Calculated properties

PBE gives WRuIrCo (Pmmm) (uniaxial strain ε = +0.75% along [100]) a calculated band gap of 0.00 eV.

PBE gives Ba3SnTi2O9 (P4/mmm) (with the lattice vectors of Pb3SnTi2O9) a mean distance to the nearest neighbour of 2.153 Å and a mean distance from the Ba site to its 12 nearest neighbours of 2.843 Å.

MACE-MPA-0 (machine-learned potential) gives AlNbO4 (Pnc2) ((100) plane strained biaxially by -0.75%) a volume of 10.4 Å³ per atom.

PBEsol predicts that M'-YTaO4 (P2/c) ((001) plane strained biaxially by +1.2%) has a calculated smallest direct gap of 4.347 eV. Measurements on unstrained YTaO4 (C2/c) find an optical gap of 5.0 eV (single crystal, absorption edge from Tauc plots of polarized transmittance).

PET-OMAD-S (machine-learned potential) predicts that Bi2Sb2SeTe5 (Cm) has a formation energy of -0.19 eV per atom.

SevenNet-0 (machine-learned potential) predicts that ordered InP0.25As0.75 (P3m1) has a volume of 28.7 Å³ per atom.

PBEsol predicts that ordered Si0.375Ge0.625 (Pmm2) ((100) plane strained biaxially by -1.5%) has a volume of 21.3 Å³ per atom.

rSCAN predicts that Ni3Cu3Sn2 (Amm2) has a density of states within about 0.2 eV of the Fermi level of 0.516 states/eV per atom.

WC gives Mn2SiTeO7 (Cm) ((001) plane strained biaxially by -2.4%) a magnetic moment of 0.73 μB per atom.

PBE predicts that AuAsSn2O6 (Pmm2) (remark: doubtful: the gap is so narrow that the bands may be inverted) has an electron effective mass of 0.56 electron masses.

LDA predicts that Ge (Ia-3) has a lattice constant a of 6.883 Å, a density of 5.917 g/cm³ and a mean distance to the nearest neighbour of 2.433 Å. In experiments on it, a = 6.932 Å and the density is 5846 kg/m³ (δ, cubic, metastable, decompressed from high pressure).

PBEsol predicts that AlInN2 (P3m1) (remark: without LO-TO splitting) has a highest zone-center phonon of 707 cm⁻¹.

PBEsol gives rocksalt GeS (P = 7.5 GPa) a volume of 17.4 Å³ per atom. As measured, GeS (Pnma) at ambient pressure has a volume of 20.48 Å³/atom (diffraction).

PBE gives hexagonal CsMgCl3 (P63/mmc) (+0.75% uniaxial strain along [0001]) a lowest optical phonon at the zone centre (negative if imaginary) of 28.05 cm⁻¹, a mean electronic relative permittivity of 2.616, a long-wavelength refractive index (mean over directions) of 1.618 and a birefringence (extraordinary less ordinary index) of 0.017.

PBE gives 6H-ZnSe a density of 5.069 g/cm³, a mean distance to the nearest neighbour of 2.485 Å, a lattice constant a of 4.057 Å, a lattice constant c of 19.91 Å and a mean distance from the Se site to its 4 nearest neighbours of 2.486 Å. When ZnSe (zincblende, F-43m) is measured, the density is 5.27 g/cm³.

PBE predicts that Mn3InC (Pm-3m) (spins ferromagnetic) (remark: doubtful: it includes the strain energy of another functional's geometry) has a formation energy of 0.02 eV per atom.

HSE06 gives CdCl2-type CoCl2 (R-3m) (+0.8% uniaxial strain along [11-20]) a largest spin moment on one atom of 2.689 μB. When unstrained CoCl2 (rhombohedral, R-3m) is measured, the ordered moment is 3.1 μB (for Co, neutron diffraction).

PBE gives LaPt2B2C (I4/mmm) a density of states within about 0.2 eV of the Fermi level of 0.375 states/eV per atom, a Drude plasma energy (mean over directions) of 4.737 eV, a Drude plasma energy (in the basal plane) of 4.518 eV, a Drude plasma energy (along c) of 5.148 eV, a resistivity times mean free path, ρλ (mean over directions) of 12.94 10⁻¹⁶ Ω m² and a resistivity times mean free path, ρλ (in the basal plane) of 14.30 10⁻¹⁶ Ω m².

PBE predicts that Mg2AuAg (Fm-3m) ((111) in-plane biaxial strain of +3%, no out-of-plane cell relaxation) (remark: doubtful) has an energy relative to the unstrained cell of 16.30 meV/atom.

PBE gives TiSiO4 (P2) (+1.2% biaxial strain in the (001) plane) an energy relative to the unstrained cell of 0.667 meV/atom and a mean in-plane stress, positive in tension of 0.884 GPa.

r2SCAN gives TiVW2N2 (C2221) (-3% biaxial strain in the (001) plane, other dimensions held) a mean distance to the nearest neighbour of 2.037 Å, a shortest distance from W to its first shell of neighbours of 2.055 Å and a longest distance from W to its first shell of neighbours of 2.104 Å.

PBEsol predicts that MgSiO3 (C2/m) ((001) plane strained biaxially by +4.5%) has a volume of 10.8 Å³ per atom. Experiment gives unstrained MgSiO3 (Pbca) a volume of 10.42 Å³/atom (diffraction).

HSE06@PBE gives CsAgO (I4/mmm) (started as I-4m2) a calculated smallest direct gap of 2.954 eV.

LDA predicts that InGaSe2 (P-3m1) (-2.4% biaxial strain in the (0001) plane) has a calculated smallest direct gap of 0.910 eV.